A (101) slab of tetragonal NiRuSi₄ in P4/mmm, tetragonal (6.4 Å slab) was studied in DFT (PBEsol), where its surface energy equals 1.30 J/m². Within DFT (PBE), a (001) slab of orthorhombic Sb₃N₅ in Cmcm, orthorhombic (15.6 Å slab) is found to have an ionization potential of 5.58 eV. Within r2SCAN meta-GGA, a (100) slab of orthorhombic IrNiSi₂ in Pmn2₁, orthorhombic (3.4 Å slab) is found to have a mean distance to the nearest neighbour of 2.222 Å, a distance between the film's outermost nuclei of 1.769 Å and a shortest distance between two atoms of 2.200 Å. Within PET-OMAD-S (machine-learned potential), the (001) surface of NbIrGe in Pnma (11.2 Å film) is found to have a surface energy of 2.45 J/m². Within PET-OMat-S (machine-learned potential), tetragonal Co₂SrAs₂ in I4/mmm, tetragonal is found to have a formation energy of -0.61 eV per atom. The (110) surface of PbCl2 in Fm-3m (12.2 Å film) was studied in RPBE (remark: doubtful: it includes the strain energy of another functional's geometry), where its surface energy equals 0.04 J/m². Within HSE06@PBE, the (110) surface of zinc-blende CdS in F-43m (16.8 Å film) is found to have an ionization potential of 6.65 eV. Experiment gives CdS (phase not stated) an ionisation energy of 6.7 eV (single crystal, (110) face, 1x1 surface). Within HSE06 hybrid DFT, rhombohedral AlGa₄P₂As₃ in R3m, rhombohedral is found to have a calculated band gap of 1.85 eV. rhombohedral GaF₃ was studied in DFT (PBE), where its bulk modulus equals 36 GPa. When it is measured, the bulk modulus is 28 GPa (powder, angle-dispersive X-ray diffraction up to 10 GPa). trigonal PbSiN₂ in P3m1, trigonal was studied in PBE+D3 (remark: doubtful), where its mean electron effective mass equals 0.58 electron masses. The (11-20) surface of SnGe in R-3m (8.8 Å film, hydrogen-capped) was studied in r2SCAN meta-GGA, where its electron affinity equals 4.18 eV. Within DFT-LDA, neutral V_Te (next to 3 Cr) in hexagonal CrMoTe₄ in P6̄m2, hexagonal (24-atom supercell) is found to have a density of states within about 0.4 eV of the Fermi level of 0.476 states/eV per atom, a spin polarisation near the Fermi level of 20.83 %, a net spin moment of the cell of 5.865 μB and a largest spin moment on one atom of 1.857 μB. ilmenite-type SnCaO₃ was studied in DFT (PBEsol), where its formation energy equals -2.36 eV per atom. orthorhombic GeSi₅ in Imm2, orthorhombic was studied in DFT (PBE), where its calculated widest gap near the Fermi level equals 0.648 eV and its calculated gap between filled and empty levels equals 0.648 eV. Within optB86b-vdW, t-HfO₂ is found to have a calculated widest gap near the Fermi level of 4.721 eV and a calculated gap between filled and empty levels of 4.721 eV. Experimentally, HfO2 (monoclinic, P21/c) has a band gap of 5.8 eV. Within PBE+D3, the (11-20) surface of Ge3C in P3m1 (8.9 Å film) (remark: doubtful: it includes the strain energy of another functional's geometry) is found to have a surface energy of 0.46 J/m². tetragonal BiIn in P4/nmm, tetragonal was studied in DFT-LDA, where its mean Fermi velocity equals 6.266 10⁵ m/s. Neutral P_Al (next to 1 As and 3 P) in monoclinic AlGa₂PAs₂ in Pm, monoclinic (24-atom supercell) was studied in DFT (PBEsol), where its mean outward shift of the defect site's first shell of neighbours equals -0.013 Å and its largest shift of a host atom equals 0.124 Å. Within rev-vdW-DF2, neutral V_Mo (next to 3 S and 3 Te) in trigonal ordered MoS₀.₅Te₁.₅ in P3m1, trigonal (24-site supercell, all Δμ = 0 relative to the elemental phases) is found to have a formation energy of 3.66 eV. Within DFT (PBE), tetragonal MnNaAs in P4/nmm, tetragonal is found to have a lattice constant a of 4.109 Å and a lattice constant c of 7.101 Å. As measured, MnNaAs (P4/nmm) has a = 4.213, c = 7.096 Å (high-resolution X-ray diffraction). Within MACE-MPA-0 (machine-learned potential), monoclinic SnSi₇Ge₃C₅ in Cm, monoclinic is found to have a formation energy of 0.32 eV per atom. A (100) slab of monoclinic Ti₂ZrHf₃N₆ in C2/m, monoclinic (9.4 Å slab) was studied in r2SCAN meta-GGA, where its mean distance to the nearest neighbour equals 2.135 Å, its distance between the film's outermost nuclei equals 7.818 Å and its shortest distance between two atoms equals 2.076 Å. A (100) slab of orthorhombic SnCuAg₂ in Pmn2₁, orthorhombic (9.2 Å slab) was studied in DFT (PBE) (remark: doubtful: it includes the strain energy of another functional's geometry), where its surface energy equals 0.68 J/m². A (010) slab of monoclinic ordered Hf₀.₂₅Ti₀.₇₅N in C2/m, monoclinic (7.6 Å slab) was studied in DFT (PBEsol), where its work function equals 3.16 eV.